Calculated properties

Calculations on tetragonal KCs3S2 (space group P-4m2) with PET-OMAD-S (machine-learned potential) yield an elastic stiffness coefficient c44 of 1.97 GPa, a Voigt-Reuss-Hill Poisson ratio ν_VRH of 0.409, a longitudinal sound speed in the polycrystalline material of 2.581 km/s, a transverse sound velocity v_t of the polycrystalline aggregate of 1.010 km/s and a Debye temperature from elastic wave velocities of 99.18 K.
With SevenNet-l3i5 (machine-learned potential), we obtain for Y2AsO2 (space group I4/mmm) an elastic stiffness coefficient c44 of 8.12 GPa, a Voigt-Reuss-Hill Poisson ratio ν_VRH of 0.339, a longitudinal sound speed in the polycrystalline material of 4.440 km/s, a transverse sound velocity v_t of the polycrystalline aggregate of 2.192 km/s and a Debye temperature from elastic wave velocities of 276.0 K.
With PET-OMat-S (machine-learned potential), we obtain for tetragonal GaScLi2Te4 (space group I-4) an elastic stiffness coefficient c44 of 11.24 GPa, a Voigt-Reuss-Hill Poisson ratio ν_VRH of 0.352, a longitudinal sound speed in the polycrystalline material of 2.941 km/s, a transverse sound velocity v_t of the polycrystalline aggregate of 1.405 km/s and a Debye temperature from elastic wave velocities of 147.2 K.
Calculations on tetragonal Sn2BaGe2 (space group I4/mmm) with PET-OMat-S (machine-learned potential) yield an elastic stiffness coefficient c44 of 4.66 GPa, a Voigt-Reuss-Hill Poisson ratio ν_VRH of 0.436, a longitudinal sound speed in the polycrystalline material of 3.062 km/s, a transverse sound velocity v_t of the polycrystalline aggregate of 1.034 km/s and a Debye temperature from elastic wave velocities of 113.4 K.
Calculations on trigonal Y6O (space group P-31m) with SevenNet-l3i5 (machine-learned potential) yield an elastic stiffness coefficient c44 of 3.57 GPa, a Voigt-Reuss-Hill Poisson ratio ν_VRH of 0.399, a longitudinal sound speed in the polycrystalline material of 3.103 km/s, a transverse sound velocity v_t of the polycrystalline aggregate of 1.271 km/s and a Debye temperature from elastic wave velocities of 142.9 K.
Calculations on tetragonal AlIn2NAs2 (space group I-4m2) with DFT-PBEsol yield an elastic stiffness coefficient c44 of 42.55 GPa, a Voigt-Reuss-Hill Poisson ratio ν_VRH of 0.313, a Vickers hardness (empirical model) of 5.090 GPa, a longitudinal sound speed in the polycrystalline material of 4.805 km/s, a transverse sound velocity v_t of the polycrystalline aggregate of 2.505 km/s and a Debye temperature from elastic wave velocities of 299.4 K.
With DFT (r2SCAN), we obtain for FeCo4Zn3 (space group P4/mmm) (remark: doubtful) an elastic stiffness coefficient c44 of 128.7 GPa, a Voigt-Reuss-Hill Poisson ratio ν_VRH of 0.329, a longitudinal sound speed in the polycrystalline material of 5.180 km/s, a transverse sound velocity v_t of the polycrystalline aggregate of 2.615 km/s and a Debye temperature from elastic wave velocities of 384.4 K.
With optB88-vdW, we obtain for cubic BiPdOs (space group F-43m) an elastic stiffness coefficient c44 of 21.32 GPa, a Voigt-Reuss-Hill Poisson ratio ν_VRH of 0.448, a longitudinal sound speed in the polycrystalline material of 3.267 km/s, a transverse sound velocity v_t of the polycrystalline aggregate of 1.002 km/s and a Debye temperature from elastic wave velocities of 122.3 K.
With PET-OMAD-S (machine-learned potential), we obtain for hexagonal OsB2 (space group P63/mmc) an elastic stiffness coefficient c44 of 195.3 GPa, a Voigt-Reuss-Hill Poisson ratio ν_VRH of 0.264, a longitudinal sound speed in the polycrystalline material of 6.367 km/s, a transverse sound velocity v_t of the polycrystalline aggregate of 3.606 km/s and a Debye temperature from elastic wave velocities of 575.2 K. Measurements on OsB2 (orthorhombic OsB2 type, Pmmn) find a Debye temperature of 539 K (calorimetric, heat capacity).
With PET-OMAD-S (machine-learned potential), we obtain for Cu2HgSiS4 (space group I-42m) an elastic stiffness coefficient c44 of 36.55 GPa, a Voigt-Reuss-Hill Poisson ratio ν_VRH of 0.347, a longitudinal sound speed in the polycrystalline material of 4.689 km/s, a transverse sound velocity v_t of the polycrystalline aggregate of 2.271 km/s and a Debye temperature from elastic wave velocities of 286.0 K.
Calculations on tetragonal ZnBa2Te2F2 (space group P-4m2) with SevenNet-0 (machine-learned potential) yield an elastic stiffness coefficient c44 of 20.03 GPa, a Voigt-Reuss-Hill Poisson ratio ν_VRH of 0.324, a longitudinal sound speed in the polycrystalline material of 3.184 km/s, a transverse sound velocity v_t of the polycrystalline aggregate of 1.625 km/s and a Debye temperature from elastic wave velocities of 179.5 K.
With PET-MAD-S 1.6 (machine-learned potential), we obtain for tetragonal TiZnCu2S4 (space group I-42m) an elastic stiffness coefficient c44 of 28.14 GPa, a Voigt-Reuss-Hill Poisson ratio ν_VRH of 0.382, a longitudinal sound speed in the polycrystalline material of 5.221 km/s, a transverse sound velocity v_t of the polycrystalline aggregate of 2.284 km/s and a Debye temperature from elastic wave velocities of 288.6 K.
Calculations on rhombohedral Au4Pt3Ni (space group R-3m) with EAM (force field) yield an elastic stiffness coefficient c44 of 41.87 GPa, a highest Gamma-point phonon wavenumber of the calculated cell of 173.2 cm-1, an enthalpy of mixing ΔH_mix from the R-3m end members PtAu and NiAu of -13.55 meV/atom, a Voigt-Reuss-Hill Poisson ratio ν_VRH of 0.404, a longitudinal sound speed in the polycrystalline material of 3.719 km/s and a transverse sound velocity v_t of the polycrystalline aggregate of 1.495 km/s.
With MACE-MPA-0 (machine-learned potential), we obtain for rhombohedral CdMg3Ge8 (space group R-3m) an elastic stiffness coefficient c44 of 13.40 GPa, a highest Gamma-point phonon wavenumber of the calculated cell of 213.8 cm-1, an enthalpy of mixing ΔH_mix from the R-3m end members MgGe2 and CdGe2 of 5.443 meV/atom, a Voigt-Reuss-Hill Poisson ratio ν_VRH of 0.353, a longitudinal sound speed in the polycrystalline material of 3.831 km/s and a transverse sound velocity v_t of the polycrystalline aggregate of 1.827 km/s.
Calculations on tetragonal AlInTi2 (space group P4/mmm) with PET-OMat-S (machine-learned potential) yield an elastic stiffness coefficient c44 of 82.17 GPa, a Voigt-Reuss-Hill Poisson ratio ν_VRH of 0.261, a longitudinal sound speed in the polycrystalline material of 5.636 km/s, a transverse sound velocity v_t of the polycrystalline aggregate of 3.205 km/s and a Debye temperature from elastic wave velocities of 406.7 K.
Calculations on NbGaN2 (space group P3m1) with hybrid DFT (HSE06) yield an elastic stiffness coefficient c44 of 17.59 GPa.